GGA-PBEsol run on MnCoS2 (R-3m, no. 166) finished: unit cell dimension a = 3.420 Å, unit-cell parameter c = 15.97 Å, density ρ = 5.479 g/cc, average nearest-neighbour interatomic distance = 2.347 Å, minimum distance from S to its nearest neighbors = 2.309 Å, longest center-to-vertex distance in the S coordination polyhedron = 2.459 Å
GGA-PBE run on SrAl2PbO6 (P4/mmm, no. 123) (remark: doubtful: the average over energy may be far from the value at the Fermi level itself, and can even change the other way) finished: electronic DOS in a window of about ±0.2 eV centered on the Fermi energy = 0.665 states/eV per atom
PET-OMat-S (machine-learned potential) run on Ge3Sn3N8 (P-6, no. 174) finished: G_H = 50.73 GPa, E_VRH = 128.8 GPa, C11 = 149.8 GPa, C12 = 67.91 GPa, C13 = 36.76 GPa, C33 = 267.5 GPa
GGA-PBEsol run on rhombohedral PbZrO3 (R3m) finished: theoretical smallest direct gap = 3.008 eV
GLLB-SC run on Sc3In2AlN6 (C2/m), +3% biaxial strain in the (001) plane finished: directional harmonic mean hole mass ⟨1/m_h*⟩⁻¹ = 0.719 m_e
LDA run on rock-salt MgS (Fm-3m, no. 225) finished: average volume per atom = 17.3 Å³/atom; vs experimental value: volume 17.61 Å³/atom (diffraction)
PBE0 run on NaLiSO (P3m1, no. 156) finished: theoretical smallest direct gap = 2.190 eV
PET-MAD-S 1.6+D3(BJ) (machine-learned potential) run on GaS (R-3m, no. 166), uniaxial ε_[1-100] = -3%, ε_⊥ = 0 finished: lowest optical phonon frequency at Γ (imaginary shown as negative) = 74.69 cm-1
GGA-PBEsol run on TaVCo6 (P-6m2, no. 187), external pressure of 8 GPa finished: average volume per atom = 10.7 Å³/atom
GGA-PBE run on fluorite TiO2 finished: theoretical band gap = 1.15 eV; vs experimental value: TiO2 (TiO2(B)): band gap 3.0 eV (n-type)
LDA (VWN) run on Mo2Se3Te (P3m1, no. 156), (0001) biaxial strain, ε = -0.75% finished: conduction-band effective mass = 0.49 m_e
r²SCAN run on YCoGa5 (P4/mmm, no. 123) finished: electronic DOS in a window of about ±0.2 eV centered on the Fermi energy = 0.269 states/eV per atom
MACE-MPA-0 (machine-learned potential) run on Mn (Fm-3m, no. 225) finished: average volume per atom = 11.3 Å³/atom; vs experimental value: Mn (I-43m): volume 12.20 Å³/atom (diffraction)
GGA-PBE run on MgAl2O4 (R3m, no. 160), (0001) biaxial strain, ε = -1% finished: lowest optical phonon frequency at Γ (imaginary shown as negative) = 222.2 cm-1, mean clamped-ion dielectric constant = 3.118, static refractive index n(0) averaged over directions = 1.766, n_e − n_o = 0.001; vs experimental value: unstrained MgAl2O4 (Fd-3m): electronic permittivity 3 (square of refractive index), refractive index 1.72 (mean index)
GGA-PBEsol run on TiHfCN (R3m, no. 160) finished: density ρ = 9.757 g/cc, average nearest-neighbour interatomic distance = 2.186 Å, unit cell dimension a = 3.125 Å, unit-cell parameter c = 15.24 Å, average distance from the Ti site to its 6 nearest neighbors = 2.175 Å
MACE-MPA-0 (machine-learned potential) run on TiNbAl6 (C2/m, no. 12) finished: G_H = 99.16 GPa, E_VRH = 241.2 GPa
MACE-MPA-0+D3(BJ) (machine-learned potential) run on Ag2HgSiTe4 (I-42m, no. 121) finished: average volume per atom = 31.1 Å³/atom
GGA-PBEsol run on BaCaTi2O6 (Amm2, no. 38), (001) biaxial strain, ε = +2% finished: theoretical band gap = 2.21 eV
GGA-PBE run on InGaAlSb3 (P3m1, no. 156) finished: unit cell dimension a = 4.499 Å, unit-cell parameter c = 11.03 Å, density ρ = 4.953 g/cc, average nearest-neighbour interatomic distance = 2.722 Å
LDA run on Sn2Se3Te, sheet, on the lattice of W2Se3Te finished: electronic DOS in a window of about ±0.2 eV centered on the Fermi energy = 0.365 states/eV per atom
GGA-PBEsol run on Au2O (Pn-3m) finished: polycrystalline P-wave velocity = 3.038 km s⁻¹, isotropic aggregate V_S = 0.403 km s⁻¹, elastic Debye temperature θ_D = 53.20 K
GGA-PBE run on Ni3Cu5 (P2/m, no. 10), (010) biaxial strain, ε = +1.5% finished: strain-induced change in total energy = 3.950 meV atom⁻¹, average in-plane stress (σ_xx + σ_yy)/2 (tensile > 0) = 3.890 GPa
GGA-PBEsol run on Al2PAs (R-3m, no. 166) finished: E_f = -0.30 eV per atom
GGA-PBE run on PtNi4Zn5 (C2/m), +1.5% uniaxial strain along [100] finished: average volume per atom = 12.8 Å³/atom
GGA-PBE run on alpha-quartz SiO2 (P3221, no. 154) finished: ΔE (vs. P3121 phase) = 0.00 meV atom⁻¹
GGA-PBEsol run on Ba3Ti2NbO9 (Cmmm, no. 65) finished: average volume per atom = 13.0 Å³/atom
SevenNet-0 (machine-learned potential) run on FePtPd2 (F-43m) finished: average volume per atom = 14.7 Å³/atom
LDA run on ReSeTe (P-3m1) (remark: doubtful: it includes the strain energy of another functional's geometry) finished: E_f = 0.05 eV per atom
r²SCAN run on Mg2ZnO3 (P3m1, no. 156) finished: theoretical band gap = 2.54 eV
LDA run on InGaAl2N4 (P-42m, no. 111), +1.6% uniaxial deformation along [001] finished: conduction-band effective mass = 0.21 m_e
PET-OMAD-S (machine-learned potential) run on SnGeSi4N8 (Pm, no. 6), -1.2% uniaxial deformation along [100] finished: strain-induced change in total energy = 0.935 meV atom⁻¹, axial stress under uniaxial loading (tensile positive) = -2.101 GPa
GGA-PBE run on CaCd2P2 (P-3m1, no. 164) finished: lowest optical phonon frequency at Γ (imaginary shown as negative) = 74.08 cm-1